r²SCANh gives monoclinic WLuO₄ [P2/c, No. 13] a largest atomic moment of 0.37 μB, a magnetisation of 0.00 T and a lead of parallel spins over the best other order of -6 meV per magnetic atom.

r²SCAN+rVV10 gives tetragonal GaCo₅Mn₄ [P4/mmm, No. 123] a largest atomic moment of 3.12 μB, a magnetisation of 0.00 T, a size of the spin polarisation at Fermi level of 0.00 % and a lead of parallel spins over the best other order of -5 meV per magnetic atom.

r2SCAN predicts that tetragonal Cr₅Mo₄ [I4/mmm, No. 139] has a largest atomic moment of 2.67 μB, a magnetisation of 0.00 T, a size of the spin polarisation at Fermi level of 0.00 % and a lead of parallel spins over the best other order of -221 meV per magnetic atom.

HSEsol predicts that RuIn32As7P24 [P1] (remark: the magnetic order is undecided) has a largest atomic moment of 0.94 μB and a magnetisation of 0.01 T.

r2SCAN gives Ta2Be3 [P-3m1] (remark: the magnetic order is undecided) a largest atomic moment of 0.16 μB, a magnetisation of 0.05 T, a size of the spin polarisation at Fermi level of 15 % and a lead of parallel spins over the best other order of 0.0 meV per magnetic atom.

HSE06 gives spinel Fe₂ZnO₄ [Fd-3m, No. 227] a largest atomic moment of 4.06 μB and a magnetisation of 1.55 T. Measurements on it find an ordered moment of 4 μB (spinel, for Fe, extrapolated to 0 K). Measurements on Fe2ZnO4 (spinel, Fd-3m) find a saturation magnetisation of 0.276 T (film, nanostructure, sputtered, annealed 300 C in air, nanocrystalline, cation-disordered, field in plane).

r2SCAN gives tetragonal BeCo₅Ti₂B₂ [P4/mbm, No. 127] a largest atomic moment of 0.55 μB, a magnetisation of 0.00 T, a size of the spin polarisation at Fermi level of 0.00 % and a lead of parallel spins over the best other order of -9 meV per magnetic atom.

r2SCAN predicts that monoclinic Cr₂FeTe₄ [C2/m, No. 12] has a largest atomic moment of 3.28 μB, a magnetisation of 0.67 T, a size of the spin polarisation at Fermi level of 36 % and a lead of parallel spins over the best other order of 15 meV per magnetic atom.

r2SCAN gives trigonal Ni₂KS₂ [P-3m1, No. 164] (remark: the magnetic order is undecided) a largest atomic moment of 0.12 μB, a magnetisation of 0.04 T, a size of the spin polarisation at Fermi level of 20 % and a lead of parallel spins over the best other order of 0.0 meV per magnetic atom.

r2SCAN predicts that rhombohedral NiSr₂Si [R3m, No. 160] (remark: the magnetic order is undecided) has a largest atomic moment of 0.08 μB, a magnetisation of 0.01 T and a size of the spin polarisation at Fermi level of 11 %.

r²SCAN+U gives MgNi7Sn8(BO3)16 [R-3] (remark: the magnetic order is undecided) a largest atomic moment of 1.74 μB, a magnetisation of 0.03 T and a lead of parallel spins over the best other order of 0.0 meV per magnetic atom.

HSE06 gives trigonal V₇Ga₈ZnO₂₄ [P-3m1, No. 164] (remark: the magnetic order is undecided) a largest atomic moment of 1.59 μB, a magnetisation of 0.37 T and a lead of parallel spins over the best other order of 0.0 meV per magnetic atom.

r2SCAN predicts that CaGd2Te4 [P2/m] has a largest atomic moment of 7.03 μB, a magnetisation of 0.00 T and a lead of parallel spins over the best other order of -1 meV per magnetic atom.

r²SCAN+U predicts that cubic Al₄NiZnO₈ [F-43m, No. 216] has a largest atomic moment of 1.68 μB, a magnetisation of 0.00 T and a lead of parallel spins over the best other order of -2 meV per magnetic atom.

r2SCAN predicts that orthorhombic ZnNi₆W [Cmmm, No. 65] (remark: the magnetic order is undecided) has a largest atomic moment of 0.37 μB, a magnetisation of 0.09 T, a size of the spin polarisation at Fermi level of 35 % and a lead of parallel spins over the best other order of 0.0 meV per magnetic atom.

r²SCAN+rVV10 predicts that cubic IrTi [Pm-3m, No. 221] has a largest atomic moment of 0.46 μB, a magnetisation of 0.27 T, a size of the spin polarisation at Fermi level of 57 % and a lead of parallel spins over the best other order of 19 meV per magnetic atom.

r²SCAN+U gives tetragonal WFe₂O₆ [P4₂/mnm, No. 136] a largest atomic moment of 3.99 μB, a magnetisation of 0.00 T and a lead of parallel spins over the best other order of -96 meV per magnetic atom.

r²SCAN+U gives orthorhombic CoNd₂BaO₅ [Immm, No. 71] (remark: 4f moments left out) a largest atomic moment of 2.47 μB, a magnetisation of 0.00 T and a lead of parallel spins over the best other order of -51 meV per magnetic atom. In experiments on it, the ordered moment is 3.08 μB (for Co, 1.5 K, neutron powder diffraction).

r2SCAN predicts that tetragonal Mo₃Gd₂O₁₂ [P-42₁m, No. 113] (remark: the magnetic order is undecided) has a largest atomic moment of 6.86 μB, a magnetisation of 0.00 T and a lead of parallel spins over the best other order of 0.0 meV per magnetic atom.

r2SCAN predicts that rhombohedral Mo₂TaTi₂ [R-3m, No. 166] (remark: the magnetic order is undecided) has a largest atomic moment of 0.12 μB, a magnetisation of 0.04 T, a size of the spin polarisation at Fermi level of 3 % and a lead of parallel spins over the best other order of 1 meV per magnetic atom.

r²SCAN+rVV10 predicts that triclinic MnSi₈As₇S₈ [P1, No. 1] (remark: the magnetic order is undecided) has a largest atomic moment of 3.96 μB, a magnetisation of 0.09 T and a lead of parallel spins over the best other order of -1 meV per magnetic atom.

r2SCAN gives orthorhombic Ru₂CaSrO₆ [Pmc2₁, No. 26] a largest atomic moment of 1.12 μB, a magnetisation of 0.40 T, a size of the spin polarisation at Fermi level of 100 % and a lead of parallel spins over the best other order of 60 meV per magnetic atom.

r²SCAN+rVV10 gives rhombohedral Sn₂₄CrGe₇Te₃₂ [R3m, No. 160] a largest atomic moment of 3.92 μB, a magnetisation of 0.02 T, a size of the spin polarisation at Fermi level of 83 % and a lead of parallel spins over the best other order of 17 meV per magnetic atom.

r2SCAN gives monoclinic MoGdSr₂O₆ [P2₁/c, No. 14] (remark: the magnetic order is undecided) a largest atomic moment of 6.84 μB, a magnetisation of 0.66 T and a lead of parallel spins over the best other order of 1 meV per magnetic atom.

r2SCAN gives monoclinic Mn₃O₆H [Cm, No. 8] a largest atomic moment of 3.11 μB, a magnetisation of 0.51 T and a lead of parallel spins over the best other order of -25 meV per magnetic atom.

r2SCAN predicts that rhombohedral Hf₁₅BiY₁₆O₅₆ [R-3m, No. 166] (remark: the magnetic order is undecided) has a largest atomic moment of 0.13 μB and a magnetisation of 0.01 T.

r²SCAN+U gives monoclinic CuI₂O₆ [P2₁, No. 4] a largest atomic moment of 0.74 μB, a magnetisation of 0.00 T and a lead of parallel spins over the best other order of -1 meV per magnetic atom.

r2SCAN gives monoclinic GdSO₄F [P2₁/c, No. 14] (remark: the magnetic order is undecided) a largest atomic moment of 6.88 μB, a magnetisation of 0.00 T and a lead of parallel spins over the best other order of 0.0 meV per magnetic atom.

r2SCAN gives Y24Al7RhO48 [P1] (remark: the magnetic order is undecided) a largest atomic moment of 0.94 μB, a magnetisation of 0.02 T and a lead of parallel spins over the best other order of 0.0 meV per magnetic atom.

r²SCAN+rVV10 gives rhombohedral Sc₄BSe₃ [R-3m, No. 166] (remark: the magnetic order is undecided) a largest atomic moment of 0.06 μB, a magnetisation of 0.01 T, a size of the spin polarisation at Fermi level of 31 % and a lead of parallel spins over the best other order of 1 meV per magnetic atom.

r²SCAN+rVV10 predicts that monoclinic Gd₂Cs₂Sb₂Se₉ [C2/m, No. 12] has a largest atomic moment of 7.00 μB, a magnetisation of 0.00 T and a lead of parallel spins over the best other order of -1 meV per magnetic atom.

r2SCAN gives triclinic ReCa₄N₄ [P-1, No. 2] a largest atomic moment of 0.16 μB, a magnetisation of 0.00 T and a lead of parallel spins over the best other order of -24 meV per magnetic atom.